DFT results

compound	space group	case	method	remark	result	lab value
Cr2InC (chromium indium carbide)	R3m	-	DFT-r2SCAN	-	elastic constant C13 99.25 GPa; elastic constant C33 322.6 GPa; elastic constant C44 100.2 GPa; Poisson's ratio (Hill average) 0.246; longitudinal speed of sound in a polycrystal 6.469 km/s; transverse speed of sound in a polycrystal 3.753 km/s	-
CsK2I3	P-3m1	-	DFT-PBEsol	-	elastic constant C13 9.46 GPa; elastic constant C33 15.90 GPa; elastic constant C44 9.33 GPa; Poisson's ratio (Hill average) 0.292; longitudinal speed of sound in a polycrystal 2.312 km/s; transverse speed of sound in a polycrystal 1.252 km/s	-
AlB2-type VB2	-	-	DFT-HSE06	-	elastic constant C13 126.0 GPa; elastic constant C33 571.1 GPa; elastic constant C44 245.9 GPa; Poisson's ratio (Hill average) 0.163; longitudinal speed of sound in a polycrystal 11.34 km/s; transverse speed of sound in a polycrystal 7.199 km/s	-
BAl4P4As	I-4	-	DFT-r2SCAN	-	elastic constant C13 69.17 GPa; elastic constant C33 159.6 GPa; elastic constant C44 77.34 GPa; Poisson's ratio (Hill average) 0.241; Vickers hardness (empirical estimate) 9.296 GPa; longitudinal speed of sound in a polycrystal 8.024 km/s	-
intermetallic UPt2Al3	P6/mmm	-	DFT-PBEsol	not the ground state	elastic constant C13 99.51 GPa; elastic constant C33 308.4 GPa; elastic constant C44 82.19 GPa; largest spin moment on one atom 1.710 μB; Poisson's ratio (Hill average) 0.282; longitudinal speed of sound in a polycrystal 4.695 km/s	-
intermetallic CaCu2Ga	R-3m	-	DFT-HSE06	-	elastic constant C13 15.97 GPa; elastic constant C33 77.93 GPa; elastic constant C44 16.35 GPa; Poisson's ratio (Hill average) 0.262; longitudinal speed of sound in a polycrystal 4.399 km/s; transverse speed of sound in a polycrystal 2.497 km/s	-
Ti2Au2AlTl	P-4m2	-	HSEsol+SOC	-	elastic constant C13 110.8 GPa; elastic constant C33 188.6 GPa; elastic constant C44 66.66 GPa; Poisson's ratio (Hill average) 0.324; longitudinal speed of sound in a polycrystal 4.490 km/s; transverse speed of sound in a polycrystal 2.291 km/s	-
Ti4CoPt	P4/mmm	-	DFT-r2SCAN	-	elastic constant C13 125.4 GPa; elastic constant C33 208.9 GPa; elastic constant C44 93.91 GPa; largest spin moment on one atom 1.272 μB; Poisson's ratio (Hill average) 0.295; longitudinal speed of sound in a polycrystal 5.590 km/s	-
Ti2PbN (titanium lead nitride)	R-3m	-	DFT-PBEsol	-	elastic constant C13 63.89 GPa; elastic constant C33 216.6 GPa; elastic constant C44 39.12 GPa; Poisson's ratio (Hill average) 0.304; longitudinal speed of sound in a polycrystal 4.910 km/s; transverse speed of sound in a polycrystal 2.607 km/s	-
Hf2MnCo3	R-3m	-	DFT-PBEsol	-	elastic constant C13 135.1 GPa; elastic constant C33 358.7 GPa; elastic constant C44 74.29 GPa; largest spin moment on one atom 1.861 μB; orbital moment of the most magnetic element -0.002 μB; Poisson's ratio (Hill average) 0.296	-
SrGeF6	R-3	-	DFT (LDA)	doubtful: it relaxed to a cell whose proportions differ from the given one's by over 8%	elastic constant C13 36.63 GPa; elastic constant C33 68.16 GPa; elastic constant C44 24.75 GPa; Poisson's ratio (Hill average) 0.391; longitudinal speed of sound in a polycrystal 3.886 km/s; transverse speed of sound in a polycrystal 1.646 km/s	-
D022 TiAl3	I4/mmm	-	DFT-HSE06	-	elastic constant C13 46.88 GPa; elastic constant C33 235.0 GPa; elastic constant C44 101.0 GPa; Poisson's ratio (Hill average) 0.173; longitudinal speed of sound in a polycrystal 8.424 km/s; transverse speed of sound in a polycrystal 5.296 km/s	C13 = 45.5 GPa (tetragonal, single crystal), C33 = 217.5 GPa (tetragonal, single crystal), C44 = 92 GPa (tetragonal, single crystal), Poisson's ratio = 0.16 (single crystal)
Fr4HgP2 (francium mercury phosphide)	R-3m	-	DFT-r2SCAN	-	elastic constant C13 7.12 GPa; elastic constant C33 29.81 GPa; elastic constant C44 4.53 GPa; Poisson's ratio (Hill average) 0.311; longitudinal speed of sound in a polycrystal 1.939 km/s; transverse speed of sound in a polycrystal 1.015 km/s	-
NaCd2InSe4	I-42m	-	DFT-PBEsol	-	elastic constant C13 36.40 GPa; elastic constant C33 44.85 GPa; elastic constant C44 15.68 GPa; Poisson's ratio (Hill average) 0.378; longitudinal speed of sound in a polycrystal 3.380 km/s; transverse speed of sound in a polycrystal 1.497 km/s	-
InBPSb	P3m1	-	DFT-r2SCAN	-	elastic constant C13 27.42 GPa; elastic constant C33 211.1 GPa; elastic constant C44 36.38 GPa; Poisson's ratio (Hill average) 0.233; Vickers hardness (empirical estimate) 7.572 GPa; longitudinal speed of sound in a polycrystal 5.219 km/s	-
intermetallic V2PdAg	P4/mmm	-	DFT-PBEsol	-	elastic constant C13 140.4 GPa; elastic constant C33 288.9 GPa; elastic constant C44 114.5 GPa; Poisson's ratio (Hill average) 0.313	-
Ga2AlAs2P	P3m1	-	GAM	-	elastic constant C13 22.13 GPa; elastic constant C33 146.5 GPa; elastic constant C44 36.91 GPa; Poisson's ratio (Hill average) 0.214; Vickers hardness (empirical estimate) 6.742 GPa; longitudinal speed of sound in a polycrystal 5.436 km/s	-
intermetallic TiRuIr2	P4/mmm	-	DFT-PBEsol	-	elastic constant C13 237.7 GPa; elastic constant C33 455.9 GPa; elastic constant C44 219.9 GPa; Poisson's ratio (Hill average) 0.276; longitudinal speed of sound in a polycrystal 5.780 km/s; transverse speed of sound in a polycrystal 3.215 km/s	-
intermetallic Ag2CoNiAl4	P4mm	on the lattice of Ru2CoNiAl4	DFT-r2SCAN	-	elastic constant C13 186.0 GPa; elastic constant C33 301.4 GPa; elastic constant C44 134.8 GPa; largest spin moment on one atom 0.881 μB; Poisson's ratio (Hill average) 0.320; longitudinal speed of sound in a polycrystal 6.777 km/s	-
intermetallic TaAu	P4/mmm	-	DFT-PBEsol	-	elastic constant C13 185.8 GPa; elastic constant C33 306.7 GPa; elastic constant C44 129.9 GPa; Poisson's ratio (Hill average) 0.334; longitudinal speed of sound in a polycrystal 4.203 km/s; transverse speed of sound in a polycrystal 2.097 km/s	-
Ni2CuSb	P4/mmm	-	DFT-PBEsol	-	elastic constant C13 143.4 GPa; elastic constant C33 226.2 GPa; elastic constant C44 74.50 GPa; Poisson's ratio (Hill average) 0.346; longitudinal speed of sound in a polycrystal 5.033 km/s; transverse speed of sound in a polycrystal 2.442 km/s	-
intermetallic Y2PdMn3Al4	P-4m2	-	DFT-PBEsol	-	elastic constant C13 78.10 GPa; elastic constant C33 127.9 GPa; elastic constant C44 47.46 GPa; largest spin moment on one atom 3.131 μB; Poisson's ratio (Hill average) 0.338; longitudinal speed of sound in a polycrystal 4.931 km/s	-
Mg2SSe	P3m1	-	DFT-PBEsol	-	elastic constant C13 39.25 GPa; elastic constant C33 73.40 GPa; elastic constant C44 15.30 GPa; Poisson's ratio (Hill average) 0.361; longitudinal speed of sound in a polycrystal 5.205 km/s; transverse speed of sound in a polycrystal 2.426 km/s	-
Mg3CrO6	R3	-	DFT-r2SCAN	-	elastic constant C13 70.56 GPa; elastic constant C33 232.1 GPa; elastic constant C44 44.34 GPa; Poisson's ratio (Hill average) 0.304; longitudinal speed of sound in a polycrystal 7.657 km/s; transverse speed of sound in a polycrystal 4.064 km/s	-
1T-VS2	-	-	rev-vdW-DF2	-	elastic constant C13 17.19 GPa; elastic constant C33 48.03 GPa; elastic constant C44 19.55 GPa; Poisson's ratio (Hill average) 0.200	-
W2CoPt9	P4/mmm	-	DFT-r2SCAN	-	elastic constant C13 223.1 GPa; elastic constant C33 374.0 GPa; elastic constant C44 135.7 GPa; largest spin moment on one atom 2.122 μB; Poisson's ratio (Hill average) 0.328; longitudinal speed of sound in a polycrystal 4.556 km/s	-
intermetallic Hf2RuNiBi2	I-42d	-	DFT-r2SCAN	-	elastic constant C13 85.11 GPa; elastic constant C33 222.7 GPa; elastic constant C44 57.58 GPa; Poisson's ratio (Hill average) 0.296; longitudinal speed of sound in a polycrystal 4.149 km/s; transverse speed of sound in a polycrystal 2.233 km/s	-
BaSrTl2I6 (barium strontium thallium iodide)	R3	-	DFT-PBEsol	-	elastic constant C13 13.15 GPa; elastic constant C33 14.82 GPa; elastic constant C44 4.06 GPa; median energy of the optical transitions 5.528 eV; Poisson's ratio (Hill average) 0.411; longitudinal speed of sound in a polycrystal 1.966 km/s	-
intermetallic Ir2CuAl	P4/mmm	-	vdW-DF-C09	-	elastic constant C13 209.8 GPa; elastic constant C33 360.1 GPa; elastic constant C44 164.9 GPa; Poisson's ratio (Hill average) 0.309; longitudinal speed of sound in a polycrystal 5.236 km/s; transverse speed of sound in a polycrystal 2.751 km/s	-
TiCo4Ge3 (titanium cobalt germanide)	I4/mmm	-	DFT-PBEsol	-	elastic constant C13 163.6 GPa; elastic constant C33 219.7 GPa; elastic constant C44 42.53 GPa; largest spin moment on one atom 0.695 μB; Poisson's ratio (Hill average) 0.422; longitudinal speed of sound in a polycrystal 5.054 km/s	-
CdAlSbSe	R3m	-	DFT-r2SCAN	-	elastic constant C13 31.95 GPa; elastic constant C33 100.8 GPa; elastic constant C44 20.37 GPa; Poisson's ratio (Hill average) 0.304; longitudinal speed of sound in a polycrystal 4.178 km/s; transverse speed of sound in a polycrystal 2.217 km/s	-
TlHgSbBr6	P312	-	DFT-PBEsol	-	elastic constant C13 12.31 GPa; elastic constant C33 14.86 GPa; elastic constant C44 5.98 GPa; Poisson's ratio (Hill average) 0.369; longitudinal speed of sound in a polycrystal 2.025 km/s; transverse speed of sound in a polycrystal 0.923 km/s	-